Simulation summary

We ran HSE06 fit to orders on BiFeO3 (Cc) (transition: Néel) and found that its mean-field T_N from exchange constants fitted to magnetic orderings in HSE06 is 541 K, its Curie–Weiss temperature ΘCW from a spin-model fit to HSE06 energies of magnetic orders is -628 K, its HSE06 spin-wave bandwidth from exchange constants fitted to magnetic orderings is 57 meV and its spin-wave speed c from a spin model fitted to HSE06 energies of magnetic orderings is 23.0 km/s. In experiments on BiFeO3 (R3c), the highest magnon energy is 72.5 meV (at 5 K, by inelastic neutron scattering, on co-aligned single crystals).